- hexagonal ordered InTe$_{0.5}$Se$_{0.5}$ in No. 186, isolated sheet, 2 monolayers: DFT-LDA computed energy gap 0.67 eV
- BiNa$_{3}$, slab model of the (10-10) surface, roughly 9 Å in thickness, outermost Na sites occupied by Li: hybrid DFT (HSE06) computed energy gap 0.32 eV
- 2H-Te$_{2}$W, isolated sheet, 4 monolayers: HSE06@PBE computed energy gap 1.27 eV; vs experiment: Te2W (1T' monolayer, Pmn21): band gap = 0.06 eV (monolayer, film, doped, ARPES)
- B1 ClK (110) surface, thickness t = 15.8 Å: DFT (r2SCAN) computed energy gap 5.16 eV; vs experiment: bulk ClK (Fm-3m): band gap = 8.5 eV
- tetragonal FeNi (100) surface in No. 129, thickness t = 7.5 Å: DFT (PBE) computed energy gap 0.00 eV
- CaCl2-type CaBr2 in Pnnm: GLLB-SC computed energy gap 8.22 eV
- orthorhombic BrIn$_{2}$P (100) surface in No. 31, thickness t = 6.2 Å: DFT (PBEsol) computed energy gap 0.31 eV
- hexagonal AsLi$_{3}$ in No. 194: rev-vdW-DF2 computed energy gap 0.69 eV
- rhombohedral ordered GaSe$_{0.5}$S$_{0.5}$ in No. 160, isolated sheet, 2 monolayers: DFT (PBE) computed energy gap 1.70 eV
- (110) orthorhombic Au₂Br₃Cl₃Cs₂ surface in Fmm2, 16.1 Å thick film: vdW-DF2 (remark: doubtful: the k-mesh, or the interpolation on it, may be too coarse) computed energy gap 0.96 eV
- monoclinic ordered Sn$_{0.5}$Ge$_{0.5}$SSe in No. 6: DFT (r2SCAN) computed energy gap 0.52 eV
- zinc blende SeZn (110) surface, thickness t = 5.9 Å: revPBE computed energy gap 1.95 eV; vs experiment: bulk SeZn (zincblende, F-43m): band gap = 2.67 eV
- monoclinic GeMoSi$_{5}$W$_{2}$ (010) surface in No. 8, thickness t = 4.5 Å: DFT (PBEsol) computed energy gap 0.00 eV
- trigonal AlGa$_{5}$N$_{6}$ in No. 157: HSE06@PBE computed energy gap 3.57 eV
- 2H-SSeW in No. 186, isolated sheet, 2 monolayers: DFT-LDA computed energy gap 1.05 eV; vs experiment: SSeW (P3m1): optical gap = 1.89 eV (film, 1 layer, 4 K, reflectance contrast and photoluminescence)
- cubic CoFe (110) surface in No. 221, thickness t = 11.7 Å: DFT-LDA computed energy gap 0.00 eV; vs experiment: bulk CoFe (phase not stated): band gap = 0 eV (metallic, no gap)